{"formula": "B₂PAs", "sg": "#115", "case": "pressurized to 8 GPa", "xc": "HSE06", "computed direct band gap [eV]": 1.948}
{"formula": "MgGeN₂ (magnesium germanium nitride)", "sg": "#156", "case": "under uniaxial strain of -1% in the [0001] direction", "xc": "rMGGAC", "remark": "doubtful: the run may have ended in a false, metastable or unconverged electronic or spin state", "computed direct band gap [eV]": 0.900, "lab value": "MgGeN2 (Pna21): band gap = 4.28 eV (film, optical transmittance)"}